Computed values

PBEsol+D3(BJ) gives SrC2N2Te2 in C2/c a computed Eg^dir of 2.359 eV. HSE06@PBE predicts that SnGa₄Se₇ in Pc (-1% uniaxial strain parallel to [001]) has a computed Eg^dir of 2.564 eV. In the lab, unstrained SnGa4Se7 (monoclinic, Pc) shows a band gap of 2.55 eV (single crystal). AM05 predicts that Ca₂SnTiO₆ in P4/mmm has a computed Eg^dir of 2.395 eV. r2SCAN meta-GGA gives Ge9Si in R3m (+2% uniaxial strain along [11-20]) a computed Eg^dir of 0.446 eV. r2SCAN meta-GGA gives fluorite CdF₂ in Fm3̄m ((111)-plane biaxial strain: +2%) a computed Eg^dir of 3.889 eV. In the lab, unstrained CdF2 (Fm-3m) shows a smallest direct gap of 8.4 eV. HSE06@PBE gives ordered Ge₀.₂Si₀.₈C in I4̄ (with the lattice vectors of SnSi₄C₅) a computed Eg^dir of 2.988 eV. DFT (PBEsol) gives low quartz (SiO₂) a computed Eg^dir of 6.013 eV. Measurements on SiO2 (P42/mnm) find an optical gap of 8.75 eV (single crystal, 290 K, optical absorption threshold). GW (G₀W₀@PBEsol) gives CaSO₄ in F4̄3m a computed Eg^dir of 8.128 eV. GLLB-SC gives a sheet of W2MoS5Se a computed Eg^dir of 2.369 eV. DFT (PBE) gives LiCuIn2Se4 in I-4 (-1.2% biaxial strain in the (001) plane) a computed Eg^dir of 0.384 eV. Experimentally, unstrained LiCuIn2Se4 (alloy, I-42d) has a band gap of 1.5 eV. PBE0@PBE predicts that Zr₂GeSiO₈ in P4̄m2 ((100)-plane biaxial strain: -1.5%) has a computed Eg^dir of 7.121 eV. GW (G₀W₀@PBE) predicts that zinc-blende BP in F-43m (-1% uniaxial strain along [111]) has a computed Eg^dir of 4.209 eV. When BP (F-43m) is measured, the smallest direct gap is 4.25 eV (film, photo- and electroreflectance). HSE06@PBE predicts that ordered Si₀.₅Ge₀.₅ in Ama2 (+1% uniaxial strain parallel to [010]) has a computed Eg^dir of 1.025 eV. LAK predicts that Sc3InN4 in R-3m has a computed Eg^dir of 2.273 eV. DFT (PBE) gives Ag₂H₂OS in Pm (remark: doubtful: the gap is so narrow that the bands may be crossed or inverted) a computed Eg^dir of 0.020 eV. revPBE predicts that ordered Hf₀.₅Zr₀.₅O₂ in P4̄m2 (at 12 GPa) has a computed Eg^dir of 4.453 eV. B3LYP gives rock-salt PbTe in Fm3̄m a computed Eg^dir of 1.762 eV. As measured, it has a smallest direct gap of 0.32 eV (rocksalt, 300 K). DFT (PBE) gives TaNbSe₅ in Cm (+3% uniaxial strain parallel to [001]) a computed Eg^dir of 0.664 eV. PBE0 predicts that ordered Sn₀.₂₅Ge₀.₇₅Se in Pm ((001)-plane biaxial strain: +1.5%) has a computed Eg^dir of 2.003 eV. DFT-LDA gives ZrSi₂O₆ in C222 (at 3 GPa) a computed Eg^dir of 5.105 eV. LDA (VWN) predicts that ordered In₀.₇₅Ga₀.₂₅S in P3m1 has a computed Eg^dir of 0.549 eV. DFT (PBEsol) gives TlSnF3 in Pm-3m (at 1.5 GPa) (remark: doubtful: the gap is so narrow that the bands may be crossed or inverted) a computed Eg^dir of 1.387 eV. PBE0@PBE gives tetragonal HfO₂ (+1% uniaxial strain parallel to [001]) a computed Eg^dir of 7.275 eV. In the lab, unstrained HfO2 (monoclinic, P21/c) shows a smallest direct gap of 5.61 eV (powder, 300 K, diffuse reflectance). GW (G₀W₀@LDA) predicts that wurtzite BeO in P63mc (+1.6% uniaxial strain along [0001], other dimensions held) has a computed Eg^dir of 10.49 eV. Measurements on unstrained BeO (wurtzite, P63mc) find a band gap of 10.6 eV.